First-principles data

1. InGaPAs (P3m1, trigonal), -2.4% (0001) biaxial strain: MACE-MPA-0 (machine-learned potential) minimum optical phonon frequency ω_min at the Γ point (imaginary modes negative) 58.17 cm-1
2. hcp Rh, +2.4% uniaxial strain parallel to [11-20]: PBE lattice constant c 4.355 Å, ρ 12.00 g cm⁻³, average nearest-neighbor distance 2.690 Å, shortest center-to-vertex distance in the Rh coordination polyhedron 2.690 Å, first-shell Rh bond distance (max.) 2.790 Å, average Poisson strain -0.663 % [lab value: unstrained Rh (Fm-3m): density 12.41 g/cm³ (wrought metal)]
3. Ag4Cu5Sn2Sb (Cm): PET-MAD-S 1.6 (machine-learned potential) (remark: doubtful: it relaxed to a cell whose proportions differ from the given one's by over 8%; without LO-TO splitting) highest-frequency Γ mode without LO–TO splitting 162 cm-1
4. SnO2 (P6222, hexagonal), 4 GPa: rigid-ion Morse (force field) atomic volume 22.8 Å^3/atom [lab value: SnO2 (P42/mnm) at ambient pressure: volume 11.92 Å³/atom (diffraction)]
5. NbSeTe (P3m1, trigonal), +1.5% (0001) biaxial strain: optB86b-vdW (remark: doubtful) density of electronic states g(E) within roughly 0.4 eV on either side of the Fermi level 0.757 states/eV per atom
6. ScBi2AlO6 (R3, rhombohedral), fixed ScBi2FeO6 cell: PBE me* 0.54 mₑ
7. Li8PbO6 (R-3, rhombohedral), shear strain of +6.75% between the [1-100] and [0001] directions: PBEsol (remark: doubtful) hole effective mass (harmonic mean over directions) 2.057 mₑ
8. Hf2N2O (I4/mmm, tetragonal): SevenNet-0 (machine-learned potential) isotropic shear modulus μ (Hill approximation) 26.30 GPa, isotropic Young's modulus in the Voigt–Reuss–Hill (VRH) scheme 74.02 GPa, Hill-averaged Poisson ratio 0.407, polycrystalline longitudinal sound velocity 4.685 km/s, speed of sound (shear waves, polycrystal) 1.855 km/s, elastic Debye temperature θD 241.4 K
9. Ta4GeC3 (P-43m), +1% uniaxial strain along [001]: LDA density of electronic states g(E) within roughly 0.2 eV on either side of the Fermi level 0.363 states/eV per atom, strain energy per atom 0.710 meV/atom, applied uniaxial stress (σ > 0 for tension) 1.504 GPa
10. rocksalt YSe, -1.2% (001) biaxial strain: LDA density of electronic states g(E) within roughly 0.2 eV on either side of the Fermi level 0.460 states/eV per atom, ⟨vF⟩ 8.877 10⁵ m/s, strain energy per atom 5.450 meV/atom, average in-plane stress (tensile positive) -3.300 GPa
11. Pb2HfZrO6 (I4/m, tetragonal), fixed Pb2HfTiO6 cell: PBE average nearest-neighbor distance 2.153 Å, avg. NN distance at the Zr site (6 neighbors) 2.066 Å
12. antiperovskite Ca3PbO: r²SCAN atomic volume 22.8 Å^3/atom [lab value: volume 22.77 Å³/atom (diffraction)]
13. Pt3Ir5Si4 (P3m1, trigonal): MACE-MPA-0 (machine-learned potential) formation energy -0.45 eV/atom
14. ilmenite-type MgTiO3: WC (remark: doubtful) me* 3.34 mₑ
15. GeZr2O6 (C2): PBEsol atomic volume 17.1 Å^3/atom
16. SrNiSe2O6 (C2/c, monoclinic): r²SCAN net magnetic moment μ 0.20 μB per atom
17. Mg2HgSeTe2 (I-4m2, tetragonal), fixed Cd2HgSeTe2 cell: PBEsol elastic constant C33 42.76 GPa, elastic constant C44 19.26 GPa, Hill-averaged Poisson ratio 0.326, polycrystalline longitudinal sound velocity 3.289 km/s, speed of sound (shear waves, polycrystal) 1.672 km/s, elastic Debye temperature θD 175.1 K
18. ZrSnTe4, isolated sheet, biaxial strain ε∥ = -2%: PBEsol (remark: doubtful) density of electronic states g(E) within roughly 0.2 eV on either side of the Fermi level 0.360 states/eV per atom
19. Ni4AgCuSn2 (R-3m, rhombohedral), +2.4% uniaxial strain parallel to [1-100]: LDA density of electronic states g(E) within roughly 0.2 eV on either side of the Fermi level 0.589 states/eV per atom
20. HfSn2GeO8 (Cmm2), -1.5% uniaxial strain along [100]: LDA hole effective mass (harmonic mean over directions) 1.534 mₑ, strain energy per atom 3.046 meV/atom, applied uniaxial stress (σ > 0 for tension) -5.405 GPa
21. TiTaNbCo9 (P4mm, tetragonal): PBEsol formation energy -0.26 eV/atom
22. ordered Sr0.5Ca0.5F2 (P4/mmm, tetragonal): PET-MAD-S 1.6 (machine-learned potential) (remark: without LO-TO splitting) highest-frequency Γ mode without LO–TO splitting 371 cm-1
23. GeSi11 (Pmm2, orthorhombic), +3% [010] uniaxial strain, lateral dimensions fixed: LDA theoretical bandgap energy 0.22 eV
24. TaMo2 (I4/mmm, tetragonal): LDA density of electronic states g(E) within roughly 0.2 eV on either side of the Fermi level 0.435 states/eV per atom, ⟨vF⟩ 7.988 10⁵ m/s
25. TaMoN2 (P-3m1): PBE density of electronic states g(E) within roughly 0.2 eV on either side of the Fermi level 0.398 states/eV per atom, ⟨vF⟩ 6.101 10⁵ m/s
26. CuZnO2 (P3m1, trigonal), 12 GPa: PBEsol atomic volume 10.7 Å^3/atom
27. cubic SrTiO3, +2% (001) biaxial strain: PBEsol (remark: without LO-TO splitting) highest-frequency Γ mode without LO–TO splitting 534 cm-1 [lab value: unstrained SrTiO3 (cubic perovskite, Pm-3m): highest zone-centre phonon 546.1 cm⁻¹ (single crystal, 300 K, FTIR reflectivity)]
28. Ba2SnPbO6 (Fm-3m), -2% biaxial strain in the (001) plane: HSE06 theoretical minimum direct energy gap 0.696 eV
29. MgVHg6 (P-6m2, hexagonal): r²SCAN density of electronic states g(E) within roughly 0.2 eV on either side of the Fermi level 0.586 states/eV per atom, DOS spin polarization near EF 43.66 %, largest atomic spin magnetic moment 2.899 μB
30. RuCoPdNi (Pmmm, orthorhombic): PBE atomic volume 13.0 Å^3/atom
31. ordered In0.75Ga0.25N (P3m1, trigonal), +1.5% (0001) biaxial strain: PBEsol+D3(BJ) theoretical bandgap energy 0.00 eV
32. OsO3 (Pm-3m, cubic): PBE ⟨vF⟩ 6.812 10⁵ m/s, isotropic shear modulus μ (Hill approximation) 116.2 GPa, isotropic Young's modulus in the Voigt–Reuss–Hill (VRH) scheme 298.6 GPa, elastic constant C11 566.8 GPa, elastic constant C12 64.25 GPa, elastic constant C44 65.23 GPa